Relaxed structures from a DFT study of interstitial F in LaAlO3 (R-3c)

They can include metastable forms and reference structures, such as a clean host or a free molecule. Learned potentials proposed many of the starting structures, and made any amorphous part.

A periodic cell (Al40FLa40O120, atomic moments summing to 0.9 μB), relaxed in r2SCAN:
201
Lattice="-2.6844 -4.6495 13.1107 8.0532 7.7492 8.7405 -13.4219 1.5498 4.3702" pbc="T T T"
O -1.316 2.187 3.236
La -5.379 -0.003 3.291
O -2.872 -0.005 3.297
La 0.004 -0.007 3.288
O 1.365 2.433 3.322
Al -8.048 1.55 4.383
Al -2.699 1.539 4.375
Al -13.398 1.559 4.388
O -1.377 0.648 5.424
O -6.738 0.66 5.426
La -2.683 -1.556 5.482
O -9.412 0.909 5.543
O -4.06 0.894 5.523
O 1.311 0.882 5.526
La -0.051 3.02 5.469
O -7.872 3.11 5.465
La -5.368 3.091 5.467
O -2.53 3.089 5.461
O 2.855 3.076 5.505
Al -10.73 0.003 6.569
Al -5.369 -0.002 6.562
Al -0.003 -0.017 6.569
Al 2.579 4.578 6.65
O -6.691 -0.892 7.59
O -1.315 -0.915 7.595
La -8.049 1.544 7.646
O -9.364 3.75 7.607
O -3.988 3.745 7.605
O -9.372 -0.656 7.713
O -4 -0.666 7.708
O -10.915 1.545 7.67
O -5.539 1.541 7.66
La -2.698 1.541 7.664
O -0.199 1.523 7.67
O 1.369 3.675 7.666
O -6.676 3.977 7.701
O -1.303 3.996 7.672
O 4.006 4.002 7.735
O 2.47 6.164 7.707
La 5.429 6.254 7.809
Al -8.046 -1.527 8.744
Al -5.35 3.091 8.744
Al -2.676 -1.557 8.753
Al -10.74 3.101 8.758
Al -0.013 3.086 8.757
O -1.349 -2.428 9.791
O -13.236 0.004 9.834
La -10.734 0 9.844
O -7.867 0.005 9.835
La -5.359 -0.009 9.844
O -2.498 0.005 9.829
La 0.003 -0.007 9.841
O -9.408 2.205 9.788
O -4.052 2.192 9.792
O 1.293 2.183 9.82
La -8.024 4.567 9.823
O -5.166 4.633 9.844
La 2.676 4.647 9.845
La -2.67 4.666 9.836
O 0.173 4.651 9.842
O -1.298 6.893 9.772
O 4.024 6.873 9.789
O -4.031 -2.204 9.91
O -6.723 2.433 9.891
O -1.385 2.462 9.885
O 1.348 7.103 9.937
O 6.703 7.093 9.918
O -3.884 7.057 9.993
Al -5.352 -3.105 10.93
Al -8.045 1.539 10.933
Al -2.681 1.549 10.929
Al 2.682 1.545 10.935
Al -5.323 6.213 10.907
Al 0.009 6.203 10.938
Al 5.368 6.203 10.962
O 4.031 5.311 11.946
O -6.729 5.358 11.893
La -13.422 -1.553 12.037
O -5.55 -1.556 12.029
La -2.683 -1.55 12.028
O -0.17 -1.556 12.031
O -10.919 -1.55 12.03
La -8.05 -1.541 12.046
O -9.361 0.649 11.973
O -3.988 0.641 11.974
O 1.385 0.635 11.984
La -10.74 3.084 12.036
O -8.226 3.104 12.016
La -5.362 3.113 12.016
O -2.862 3.092 12.035
La -0.007 3.104 12.025
O 2.5 3.092 12.035
O -1.338 5.315 11.956
La -2.667 7.744 12.038
O -5.521 7.752 12.043
O -4.006 -3.768 12.098
O -12.05 0.886 12.079
O -6.678 0.894 12.071
O -1.297 0.902 12.054
O -4.033 5.515 12.116
O 1.348 5.527 12.098
O -0.172 7.741 12.05
Al -10.735 -0.003 13.123
Al -5.369 0.001 13.115
Al -0.002 -0.002 13.099
Al -2.682 4.648 13.12
Al -8.064 4.67 13.093
Al 2.687 4.651 13.116
O -6.719 3.781 14.12
O 4.041 3.791 14.113
La -10.73 -3.104 14.22
O -7.872 -3.091 14.197
La -5.375 -3.083 14.223
O -2.502 -3.099 14.208
O -9.426 -0.9 14.158
O -4.079 -0.914 14.159
O -1.405 -0.655 14.217
O 0.171 1.545 14.209
O -10.548 1.552 14.205
La -8.049 1.56 14.206
O -5.188 1.557 14.194
La -2.686 1.558 14.21
La 2.685 1.566 14.194
O -1.35 3.765 14.157
O -7.856 6.212 14.208
La -5.343 6.195 14.213
O -2.497 6.206 14.208
La 0.011 6.188 14.217
O 2.86 6.203 14.204
O -4.037 8.418 14.167
O -12.095 -0.644 14.275
O -6.752 -0.644 14.255
O -9.414 3.998 14.268
O -4.037 3.999 14.277
O 1.336 3.981 14.287
Al -2.703 -1.553 15.295
Al -13.411 -1.545 15.305
Al -8.06 -1.548 15.301
Al -5.372 3.106 15.29
Al 0.006 3.082 15.329
O -9.366 -2.454 16.342
O -14.73 -2.439 16.343
La -0.024 -0.047 16.287
O -6.694 2.199 16.316
O -1.353 2.2 16.339
O -4.01 6.855 16.327
O -6.686 -2.207 16.435
La -10.742 0 16.401
O -8.246 -0.002 16.392
La -5.388 0.007 16.396
O -2.891 0.002 16.364
O -9.366 2.449 16.44
O -4.015 2.463 16.424
La -2.693 4.645 16.39
O -0.178 4.65 16.407
La 2.692 4.643 16.395
O 5.197 4.645 16.402
La -8.063 4.654 16.385
O -5.562 4.654 16.393
O -12.048 -2.212 16.451
O 1.4 2.433 16.472
O -6.701 7.091 16.471
Al 2.841 1.587 17.421
Al -8.064 1.552 17.478
Al -2.753 1.554 17.471
Al -5.367 6.204 17.491
O 0.136 0.99 18.318
O -6.791 0.631 18.532
O -12.123 0.652 18.545
O -7.855 3.113 18.549
O -4.038 5.326 18.513
O 1.35 5.339 18.517
La -13.414 -1.564 18.58
O -9.448 0.919 18.627
O -4.199 0.945 18.557
La -5.37 3.117 18.569
O -2.54 3.115 18.569
O 2.895 3.099 18.563
La -0.036 3.242 18.589
O -1.355 5.553 18.647
O -1.779 0.54 18.707
O -6.708 5.546 18.661
F 2.129 0.694 18.858
Al -10.73 0.008 19.68
Al -5.382 -0.002 19.658
Al -8.041 4.659 19.655
Al -2.701 4.66 19.675
O -9.389 3.803 20.592
La -8.016 1.542 20.724
O -4.025 3.776 20.698
O 1.36 3.754 20.7
O -10.901 1.547 20.807
O -5.528 1.539 20.78
La -2.724 1.566 20.774
O -6.712 3.959 20.849
O -1.334 3.988 20.825
Al -5.347 3.101 21.872
Al -0.006 3.091 21.86
O -9.067 2.344 22.697
O -5.178 4.671 22.94
La -8.009 4.633 22.96

A periodic cell (Al16FLa16O48, charge -1), relaxed in r2SCAN with forces of up to 0.28 eV/Å left:
81
Lattice="-5.3688 3.0997 8.7405 -5.3688 -3.0997 -8.7405 0 -6.1993 8.7405" pbc="T T T"
La -5.394 -3.081 -5.495
Al -5.366 -6.193 -4.373
O -5.459 -4.59 -3.371
O -4.109 -2.282 -3.365
O -6.789 -2.253 -3.146
Al -5.356 -3.088 -2.219
O -3.946 -3.907 -1.23
La -5.345 -6.191 -1.08
O -6.638 -3.926 -1.058
O -5.3 -1.582 -1.055
La -8.08 -1.53 -1.116
La -2.67 -1.499 -1.111
Al -5.37 -9.279 0.018
O -2.308 -2.841 0.66
O -4.106 -5.466 0.925
O -5.454 -7.662 1.018
La -5.577 -3.052 0.955
O -8.138 -3.032 0.99
O -6.804 -0.737 1.002
O -1.388 -0.6 1.088
O -6.801 -5.332 1.242
O -4.112 -0.79 1.22
O -9.458 -0.688 1.226
F -3.751 -3.428 2.143
Al -5.341 -6.154 2.185
Al -2.698 -1.591 2.174
Al -8.067 -1.533 2.191
O -3.918 -7.037 3.132
O -6.633 -2.405 3.121
O -1.315 -2.421 3.15
O -6.611 -6.986 3.35
La -8.026 -4.643 3.298
O -9.327 -2.372 3.324
La -5.345 -0.022 3.296
O -2.509 0.032 3.296
La -2.565 -4.793 3.425
O -7.929 -0.057 3.353
O -5.3 -4.743 3.452
O -3.983 -1.936 3.665
Al -8.036 -7.743 4.353
Al -5.348 -3.065 4.383
Al -8.05 1.515 4.379
O -8.154 -6.159 5.406
O -2.793 -6.16 5.428
O -1.395 -3.854 5.423
O -6.798 -3.842 5.398
O -5.591 -1.515 5.438
O -4.104 0.805 5.392
La -5.378 -6.181 5.452
La -8.036 -1.557 5.483
La -2.649 -1.521 5.475
O -9.467 -3.811 5.598
O -4.086 -3.805 5.62
O -6.782 0.847 5.606
Al -8.046 -4.64 6.554
Al -2.679 -4.632 6.596
Al -5.382 -0.03 6.553
O -6.631 -5.47 7.517
O -1.244 -5.478 7.508
O -3.937 -0.83 7.501
La -5.377 -3.098 7.63
O -6.575 -0.958 7.642
O -9.313 -5.473 7.712
O -7.956 -3.162 7.71
O -2.569 -3.153 7.744
O -5.284 1.491 7.729
O -3.935 -5.459 7.751
Al -5.365 -6.193 8.745
Al -2.716 -1.566 8.733
Al -8.023 -1.51 8.731
La -8.054 -4.616 9.821
O -5.467 -4.617 9.793
O -4.123 -2.275 9.76
La -5.384 0.002 9.818
La -2.654 -4.66 9.868
O -6.805 -2.274 9.993
Al -5.352 -3.102 10.925
O -3.94 -3.914 11.89
O -6.624 -3.895 12.122
O -5.272 -1.612 12.112
La -5.336 -3.11 14.225

A periodic cell (Al16FLa16O48, charge +1), relaxed in r2SCAN with forces of up to 0.17 eV/Å left:
81
Lattice="-5.3688 3.0997 8.7405 -5.3688 -3.0997 -8.7405 0 -6.1993 8.7405" pbc="T T T"
Al -5.384 -3.09 -8.694
La -5.416 -3.138 -5.498
Al -5.389 -6.196 -4.31
Al -8.049 -1.556 -4.304
O -3.908 -2.48 -3.688
O -5.319 -4.658 -3.235
O -6.859 -2.456 -3.098
O -4.443 -1.836 -2.515
Al -5.507 -3.269 -2.079
O -3.999 -3.796 -1.073
La -5.38 -6.25 -1.038
O -6.661 -4.067 -0.968
La -8.182 -1.542 -1.042
La -2.593 -1.538 -0.977
F -5.713 -1.623 -0.751
Al -2.72 -4.646 0.039
O -5.304 -7.732 1.109
O -4.152 -5.297 1.103
O -7.965 -3.058 1.107
O -2.605 -3.079 1.118
O -1.437 -0.658 1.13
O -6.795 -0.591 1.148
O -6.841 -5.521 1.239
La -5.393 -3.159 1.232
O -9.499 -0.853 1.173
O -4.138 -0.872 1.17
Al -5.369 -6.211 2.237
Al -2.712 -1.551 2.238
Al -8.046 -1.527 2.217
O -3.876 -6.834 3.212
O -5.475 -4.656 3.35
La -8.101 -4.628 3.325
La -2.677 -4.636 3.316
O -9.334 -2.403 3.347
O -3.963 -2.445 3.343
O -6.642 -2.245 3.287
O -1.281 -2.249 3.284
O -8.074 0.015 3.266
La -5.367 -0.007 3.328
O -6.585 -7.123 3.389
O -2.78 -0.022 3.358
Al -5.383 -3.075 4.421
O -2.591 -6.185 5.439
O -7.978 -6.169 5.485
La -5.465 -6.037 5.462
O -9.487 -3.949 5.549
O -6.79 -3.767 5.499
O -1.449 -3.758 5.513
La -8.047 -1.568 5.503
La -2.73 -1.575 5.51
O -5.294 -1.523 5.477
O -6.766 0.72 5.532
O -4.125 0.914 5.49
O -4.125 -3.938 5.561
Al -2.717 -4.683 6.605
Al -8.075 -4.643 6.608
Al -5.385 0.003 6.584
O -3.963 -0.705 7.641
O -3.997 -5.633 7.684
O -9.347 -5.526 7.707
O -6.636 -5.356 7.651
O -1.294 -5.376 7.655
O -8.16 -3.117 7.715
La -5.386 -3.062 7.706
O -6.662 -0.875 7.699
O -5.437 1.525 7.733
O -2.832 -3.166 7.764
Al -2.714 -1.561 8.809
Al -5.388 -6.117 8.853
O -5.236 -4.574 9.83
La -8.071 -4.642 9.868
La -2.691 -4.628 9.895
O -6.813 -2.397 9.918
O -4.138 -2.149 9.875
La -5.387 -0.007 9.892
Al -5.356 -3.075 10.963
O -3.904 -3.767 12.004
O -6.554 -3.976 12.053
O -5.472 -1.553 12.096
Al -7.937 -4.589 13.047
La -5.372 -3.086 14.239

A periodic cell (Al40FLa40O120, charge +1), relaxed in r2SCAN:
201
Lattice="-2.6844 -4.6495 13.1107 8.0532 7.7492 8.7405 -13.4219 1.5498 4.3702" pbc="T T T"
La -5.373 0.007 3.295
O -2.838 -0.005 3.276
La 0.006 -0.006 3.278
O -1.26 2.188 3.275
O 1.424 2.438 3.252
Al -8.057 1.548 4.371
Al -2.69 1.547 4.364
O -2.537 3.1 5.449
La -0.03 3.07 5.448
La -2.677 -1.546 5.459
O -6.786 0.649 5.462
O -1.421 0.651 5.464
O -9.478 0.916 5.463
O -4.103 0.911 5.458
O 1.258 0.891 5.451
O -7.914 3.092 5.465
La -5.369 3.1 5.453
O 2.792 3.062 5.485
Al -2.692 4.638 6.542
Al -10.733 0.007 6.553
Al -5.367 0.007 6.552
Al -0.002 -0.005 6.552
Al 2.569 4.472 6.602
O -6.631 -0.898 7.641
O -1.26 -0.907 7.644
O -9.318 -0.638 7.638
O -3.947 -0.647 7.64
O -5.511 1.547 7.645
La -2.684 1.545 7.646
La -8.05 1.561 7.637
O -3.945 3.745 7.646
O -6.625 3.996 7.634
O -1.268 3.994 7.632
O -0.15 1.537 7.657
O -10.874 1.553 7.65
O 1.4 3.707 7.708
O -9.307 3.786 7.669
O 4.056 3.985 7.665
La 5.472 6.213 7.717
F 2.334 6.162 7.926
Al -8.05 -1.516 8.722
Al -2.679 -1.549 8.735
Al -10.737 3.096 8.741
Al -5.359 3.09 8.731
Al -0.011 3.091 8.755
O -1.419 -2.453 9.832
O -4.101 -2.199 9.832
O -13.278 0.002 9.822
La -10.74 0.001 9.826
O -7.908 0.005 9.824
La -5.364 -0.006 9.827
O -2.529 0.003 9.82
La -0.001 -0.007 9.826
O -9.468 2.195 9.833
O -4.102 2.192 9.835
O -6.779 2.446 9.823
O -1.429 2.47 9.832
La -8.015 4.624 9.817
O -5.224 4.642 9.825
La -2.694 4.644 9.843
O 0.151 4.673 9.824
O 3.93 6.837 9.826
O -1.423 6.85 9.839
O 6.637 7.108 9.835
O 1.252 2.19 9.862
La 2.686 4.594 9.923
O 1.252 7.198 9.89
Al -8.047 1.547 10.915
Al -2.684 1.544 10.92
Al -5.357 6.201 10.906
Al 0.002 6.214 10.929
Al 5.364 6.2 10.932
O -3.958 -3.779 12.004
O -10.867 -1.56 12.022
O -5.521 -1.585 12.034
La -2.686 -1.559 12.003
La -13.418 -1.543 12.012
La -8.048 -1.524 12.021
O -0.153 -1.549 12.004
O -9.316 0.648 12.015
O -3.944 0.621 12.009
O 1.438 0.63 12.024
O -11.997 0.888 12.003
O -6.628 0.888 11.997
O -1.255 0.905 11.997
La -10.728 3.052 12.029
O -8.189 3.097 12.011
La -5.372 3.099 12.013
O -2.839 3.085 12.027
La -0.008 3.099 12.021
O 2.541 3.098 12.012
O -6.648 5.312 12.005
O -1.26 5.279 12.02
O 4.109 5.283 12.019
O -3.947 5.54 12
O 1.433 5.562 12.001
O -5.476 7.744 12.027
La -2.689 7.744 12.017
O -0.174 7.74 12.047
Al -10.734 -0.008 13.109
Al -5.365 -0.003 13.103
Al 0.002 -0.006 13.083
Al -2.683 4.646 13.106
Al -8.065 4.65 13.102
Al 2.685 4.652 13.117
La -10.756 -3.082 14.217
O -7.875 -3.051 14.193
La -5.351 -3.085 14.209
O -2.547 -3.093 14.186
O -9.468 -0.896 14.205
O -4.106 -0.895 14.217
O -12.157 -0.647 14.191
O -6.781 -0.625 14.195
O -1.429 -0.646 14.177
O -10.591 1.549 14.188
La -2.689 1.549 14.192
O 0.146 1.543 14.192
La 2.701 1.542 14.169
La -8.044 1.553 14.199
O -5.213 1.563 14.175
O -1.434 3.733 14.22
O 3.946 3.748 14.204
O -6.786 3.756 14.202
O -9.471 3.994 14.205
O -4.106 4.018 14.196
O 1.241 4.028 14.163
O -7.906 6.204 14.197
La -5.358 6.192 14.207
O -2.54 6.204 14.194
La -0.006 6.205 14.195
O 2.838 6.206 14.196
O -4.104 8.404 14.216
Al -2.685 -1.557 15.286
Al -13.422 -1.544 15.292
Al -8.043 -1.536 15.293
Al -10.736 3.083 15.294
Al -5.361 3.096 15.283
Al 0.021 3.102 15.278
La -0.026 -0.039 16.279
O 1.493 2.509 16.314
O -9.317 -2.455 16.386
O -14.682 -2.45 16.392
O -12 -2.193 16.379
O -6.624 -2.191 16.378
La -10.724 -0.006 16.379
O -8.177 0.001 16.368
La -5.36 0.003 16.381
O -2.797 -0.012 16.398
O -6.615 2.188 16.379
O -1.22 2.182 16.419
O -3.923 2.442 16.358
O -9.303 2.451 16.366
La -8.039 4.644 16.385
O -5.5 4.641 16.39
La -2.703 4.655 16.365
O -0.148 4.661 16.38
La 2.707 4.674 16.368
O 5.241 4.661 16.376
O -3.945 6.843 16.387
O -6.627 7.1 16.373
Al 2.819 1.61 17.358
Al -16.088 -3.093 17.484
Al -8.043 1.542 17.462
Al -2.67 1.538 17.49
Al -5.366 6.203 17.478
O 1.478 0.619 18.1
O -9.46 0.865 18.507
O -7.897 3.099 18.549
O 2.841 3.088 18.532
La -0.069 3.264 18.501
O -6.789 5.558 18.55
La -13.418 -1.561 18.559
O -12.171 0.629 18.564
O -6.788 0.646 18.576
O -4.118 0.911 18.557
La -5.369 3.106 18.555
O -2.563 3.11 18.56
O -4.105 5.306 18.584
O 1.27 5.319 18.574
O -1.412 5.55 18.565
O -1.459 0.621 18.664
O 0.938 1.258 19.273
Al -10.719 0.003 19.639
Al -8.028 4.661 19.644
Al 2.677 4.62 19.656
Al -2.693 4.654 19.672
O -10.765 1.594 20.623
La -8.035 1.535 20.736
O 1.388 3.684 20.748
O -9.23 3.772 20.737
O -6.601 4.011 20.729
O -1.249 3.971 20.737
O -5.486 1.546 20.755
La -2.817 1.551 20.765
O -3.944 3.748 20.769
Al -5.375 3.11 21.852
Al -0.009 3.186 21.927
O -9.423 2.217 22.917
O -6.773 2.452 22.929
La -8.035 4.653 22.933
O -5.229 4.655 22.942

A periodic cell (Al16FLa16O48, charge +1), relaxed in r2SCAN with forces of up to 0.15 eV/Å left:
81
Lattice="-5.3688 3.0997 8.7405 -5.3688 -3.0997 -8.7405 0 -6.1993 8.7405" pbc="T T T"
La -5.321 -3.209 -5.448
O -4.172 -2.224 -3.338
O -5.268 -4.68 -3.227
O -6.902 -2.505 -3.244
Al -5.415 -3.087 -2.183
La -5.402 -6.182 -1.084
O -3.954 -3.691 -1.101
O -5.529 -1.505 -1.13
La -2.694 -1.548 -1.053
O -6.655 -3.95 -1.043
La -8.087 -1.606 -0.988
Al -5.373 -9.278 0.014
Al -2.69 -4.619 0.001
Al -5.399 0 0.02
O -5.134 -7.703 0.998
O -4.078 -5.252 1.035
O -6.775 -5.529 1.068
O -7.967 -3.116 1.136
La -5.377 -3.091 1.096
O -2.543 -3.089 1.128
O -9.486 -0.915 1.116
O -4.118 -0.913 1.08
O -6.801 -0.701 1.084
O -1.422 -0.627 1.117
Al -5.261 -6.132 2.078
Al -8.071 -1.551 2.205
Al -2.71 -1.533 2.202
O -6.431 -7.321 2.816
O -3.916 -6.794 3.248
La -8.095 -4.576 3.239
O -5.47 -4.627 3.206
La -2.695 -4.62 3.272
O -9.359 -2.39 3.329
O -3.982 -2.411 3.313
O -6.68 -2.217 3.297
O -1.302 -2.187 3.314
O -8.166 0.015 3.262
La -5.445 -0.018 3.285
O -2.902 0.013 3.267
O -6.994 -6.667 3.965
Al -2.722 -7.742 4.372
Al -5.402 -3.126 4.367
Al -0.024 -3.115 4.395
Al -2.864 1.389 4.432
O -6.829 -3.881 5.422
O -1.435 -3.798 5.45
O -2.637 -6.218 5.519
O -9.487 -4.051 5.464
O -4.116 -3.987 5.478
O -5.314 -1.593 5.514
La -2.728 -1.6 5.488
La -8.08 -1.544 5.484
O -6.853 0.641 5.505
O -4.197 0.867 5.495
La -5.273 -6.163 5.566
F -8.106 -6.253 5.74
Al -8.097 -4.578 6.639
Al -2.698 -4.637 6.573
Al -5.418 -0.007 6.587
O -2.823 -3.075 7.624
O -8.197 -3.034 7.613
O -9.328 -5.532 7.686
O -3.98 -5.495 7.695
O -6.659 -5.267 7.67
O -1.298 -5.295 7.658
La -5.383 -3.078 7.682
O -6.65 -0.872 7.697
O -3.986 -0.665 7.676
O -5.529 1.563 7.667
Al -2.692 -1.559 8.755
La -8.058 -4.655 9.849
La -2.739 -4.661 9.787
O -6.792 -2.461 9.836
O -4.102 -2.261 9.833
La -5.398 -0.012 9.845
O -5.272 -4.687 9.904
Al -5.387 -3.109 10.966
O -5.513 -1.51 11.986
O -6.658 -3.964 12.084
O -4.016 -3.741 12.115
La -5.47 -3.097 14.23

A periodic cell (Al40FLa40O120, charge +1), relaxed in r2SCAN:
201
Lattice="-2.6844 -4.6495 13.1107 8.0532 7.7492 8.7405 -13.4219 1.5498 4.3702" pbc="T T T"
O -2.83 0.005 3.256
La -0.001 -0.006 3.263
O -1.262 2.196 3.278
O 1.42 2.456 3.278
Al -8.047 1.532 4.362
Al -2.681 1.544 4.356
O -6.781 0.636 5.448
O -1.418 0.638 5.444
O -9.461 0.885 5.448
O -4.102 0.886 5.441
O 1.271 0.906 5.448
O 2.843 3.102 5.448
O -7.904 3.094 5.452
La -5.355 3.094 5.464
O -2.542 3.092 5.46
La -0.01 3.095 5.459
Al -5.366 -0.006 6.542
Al 0.003 -0.002 6.524
Al 2.689 4.656 6.554
O -6.622 -0.896 7.64
O -1.267 -0.902 7.628
O -9.313 -0.626 7.648
O -3.946 -0.645 7.633
O -10.89 1.554 7.622
La -8.043 1.551 7.64
O -5.508 1.558 7.624
La -2.69 1.552 7.633
O -0.157 1.55 7.622
O -3.943 3.748 7.642
O 1.423 3.756 7.626
O -6.625 4.021 7.626
O -1.265 4.004 7.643
O 4.125 4.026 7.614
La 5.379 6.207 7.639
O -9.307 3.741 7.656
Al -2.683 -1.554 8.722
Al -8.044 -1.533 8.732
Al -10.733 3.087 8.729
Al -5.36 3.101 8.725
Al 0.017 3.1 8.717
La -0.032 -0.009 9.734
O -1.409 -2.455 9.81
O -4.099 -2.201 9.814
O -13.266 -0.001 9.819
La -10.726 -0.002 9.818
O -7.867 0.004 9.806
La -5.361 0.009 9.82
O -2.534 -0.008 9.83
O -9.467 2.185 9.815
O -4.088 2.193 9.817
O 1.306 2.218 9.778
O -1.392 2.434 9.831
O -6.776 2.457 9.81
La -8.038 4.644 9.82
La -2.683 4.648 9.816
O 0.144 4.649 9.829
O -5.204 4.651 9.82
La 2.695 4.667 9.809
O -1.416 6.844 9.823
O 3.959 6.841 9.816
O 1.273 7.098 9.82
O 6.646 7.112 9.823
Al -8.043 1.541 10.902
Al -2.677 1.543 10.93
Al -5.363 6.202 10.916
Al 0.003 6.213 10.911
Al 5.379 6.204 10.91
O 1.655 0.409 11.523
O -9.299 0.588 11.947
O 2.589 3.11 11.938
La -0.014 3.173 11.945
O -3.949 -3.745 12.004
O -10.896 -1.555 12.015
La -8.042 -1.553 12.001
O -5.505 -1.551 11.994
La -2.732 -1.567 11.99
O -0.189 -1.566 12.011
La -13.407 -1.548 12.007
O -3.963 0.653 12.013
O -12.007 0.903 11.999
O -6.627 0.908 12.004
La -10.724 3.1 11.977
O -8.193 3.095 11.99
La -5.36 3.099 11.997
O -2.826 3.114 11.995
O -6.618 5.285 11.999
O -1.271 5.322 12.016
O 4.109 5.311 12.011
O 1.41 5.542 12.01
O -3.946 5.564 12.015
O -5.523 7.749 12.005
La -2.678 7.746 12.002
La 2.694 7.741 12.005
O -0.136 7.752 12.001
O -1.307 0.891 12.074
O 1.096 1.065 12.673
Al -0.154 -0.169 13.148
Al -10.711 0.007 13.081
Al -5.371 -0.009 13.096
Al -2.679 4.649 13.107
Al 2.686 4.627 13.082
Al -8.026 4.664 13.078
O -10.443 1.6 14.047
O 1.25 3.904 14.15
O -9.418 4.066 14.14
O -7.894 -3.113 14.205
La -5.365 -3.106 14.195
O -2.528 -3.105 14.196
O -9.462 -0.917 14.195
O -4.117 -0.913 14.2
O -6.783 -0.659 14.177
O -12.133 -0.61 14.209
O -1.479 -0.639 14.235
La -8.009 1.544 14.169
O -5.225 1.543 14.204
La -2.751 1.563 14.206
O -6.769 3.747 14.189
O -1.404 3.71 14.19
O 3.964 3.751 14.194
O -4.091 3.99 14.19
O -7.871 6.215 14.182
La -5.357 6.199 14.192
O -2.519 6.18 14.214
La 0.011 6.21 14.188
O 2.811 6.168 14.204
La 5.366 6.198 14.184
O -4.089 8.383 14.184
La 2.817 1.591 14.281
F -0.039 1.527 14.456
Al -10.598 3.163 15.157
Al -8.028 -1.562 15.276
Al -2.7 -1.557 15.3
Al -13.418 -1.546 15.284
Al -5.367 3.107 15.293
Al -2.676 7.738 15.29
Al -0.017 3.183 15.365
O -9.257 2.493 16.336
O -14.687 -2.465 16.37
O -9.312 -2.447 16.385
O -12.002 -2.204 16.382
O -6.627 -2.197 16.378
La -10.649 -0.126 16.374
O -8.172 -0.004 16.37
La -5.371 -0.003 16.39
O -2.837 0.012 16.388
O -6.604 2.199 16.403
O -3.941 2.467 16.381
O 1.427 2.475 16.365
La -8.028 4.672 16.365
O -5.504 4.659 16.373
La -2.698 4.658 16.393
O -0.136 4.704 16.36
La 2.7 4.671 16.393
O 5.222 4.657 16.371
O -3.946 6.847 16.379
O -6.631 7.109 16.379
La -0.011 -0.044 16.474
O -1.259 2.255 16.452
Al -8.044 1.556 17.456
Al -2.685 1.561 17.484
Al 2.683 1.556 17.483
Al -5.363 6.205 17.471
O -9.497 0.905 18.526
O 1.252 0.913 18.547
La -13.427 -1.604 18.582
O -12.238 0.608 18.6
O -6.801 0.643 18.576
O -1.423 0.635 18.569
O -4.112 0.907 18.564
O -7.926 3.098 18.58
La -5.364 3.102 18.566
O -2.55 3.095 18.598
La -0.01 3.105 18.589
O 2.838 3.095 18.569
O -4.097 5.293 18.563
O 1.269 5.287 18.557
O -6.779 5.553 18.559
O -1.413 5.554 18.562
Al -10.756 0.004 19.649
Al -5.368 0.003 19.658
Al 2.681 4.643 19.651
Al -8.026 4.665 19.667
Al -2.684 4.651 19.664
O -10.886 1.566 20.735
La -2.686 1.551 20.746
O -0.151 1.561 20.74
O -6.622 4.013 20.748
La -8.037 1.54 20.76
O -5.519 1.553 20.752
O -3.946 3.746 20.76
O 1.423 3.748 20.753
O -9.301 3.757 20.771
O -1.26 4.014 20.757
Al -5.362 3.106 21.843
Al 0.007 3.101 21.843
O -9.475 2.186 22.934
O -6.784 2.461 22.932
La -8.044 4.648 22.934
La -2.68 4.64 22.918
O -5.204 4.659 22.933
Al -8.048 4.647 26.209

A periodic cell (Al16FLa16O48, charge +1), relaxed in HSE06 with forces of up to 0.16 eV/Å left:
81
Lattice="-5.3688 3.0997 8.7405 -5.3688 -3.0997 -8.7405 0 -6.1993 8.7405" pbc="T T T"
La -5.28 -3.134 -5.61
O -5.827 -2.28 -3.457
O -5.021 -4.67 -3.168
O -7.198 -2.448 -3.244
F -3.669 -2.283 -3.04
Al -5.263 -3.216 -1.994
O -6.658 -4.025 -1.166
La -5.327 -6.226 -1.06
O -5.525 -1.587 -1.07
La -8.052 -1.525 -1.065
La -2.575 -1.503 -0.96
O -3.956 -3.736 -0.89
Al -7.997 -4.64 0.003
Al -5.327 -0.019 0.003
O -6.641 -5.525 1.013
O -9.342 -0.858 1.015
O -3.973 -0.917 0.992
O -5.12 -7.751 1.117
O -7.815 -3.084 1.092
O -3.931 -5.348 1.247
La -5.328 -3.099 1.151
O -2.398 -3.107 1.164
O -6.659 -0.659 1.197
O -1.299 -0.667 1.172
Al -5.337 -6.212 2.227
Al -8 -1.539 2.193
Al -2.652 -1.528 2.224
O -6.747 -7.075 3.179
O -9.376 -2.398 3.184
O -4.002 -2.422 3.207
O -2.92 0.06 3.213
O -5.523 -4.651 3.303
La -8.027 -4.627 3.274
La -2.644 -4.639 3.286
O -8.204 0.017 3.301
La -5.349 0.012 3.279
O -6.684 -2.226 3.375
O -1.317 -2.131 3.445
O -4.047 -6.917 3.479
Al -10.683 -3.063 4.398
Al -5.324 -3.089 4.374
O -9.322 -3.981 5.345
O -6.635 0.674 5.326
O -7.835 -6.154 5.437
O -3.944 -3.963 5.37
O -2.439 -6.206 5.481
La -5.344 -6.069 5.484
La -7.938 -1.598 5.471
O -5.145 -1.554 5.475
La -2.702 -1.648 5.492
O -4.096 0.968 5.505
O -6.627 -3.768 5.575
O -1.271 -3.756 5.582
Al -8.022 -4.643 6.55
Al -5.337 0.031 6.538
Al -2.636 -4.659 6.571
O -9.378 -5.507 7.56
O -4.003 -5.535 7.558
O -8.208 -3.086 7.646
O -6.684 -0.847 7.561
O -6.691 -5.327 7.74
La -5.328 -3.087 7.672
O -2.849 -3.1 7.655
O -3.973 -0.64 7.71
O -5.511 1.567 7.667
O -1.318 -5.311 7.762
Al -10.688 -6.182 8.736
Al -7.991 -1.543 8.772
O -6.628 -2.429 9.703
La -7.981 -4.634 9.806
O -5.128 -4.648 9.835
La -2.654 -4.624 9.837
La -5.3 -0.016 9.831
O -3.969 -2.193 9.911
Al -5.342 -3.065 10.907
O -6.712 -3.927 11.882
O -5.555 -1.489 11.989
O -4.058 -3.682 12.089
Al -2.789 -4.565 13.032
Al -7.929 -4.606 13.071
La -5.331 -3.068 14.21
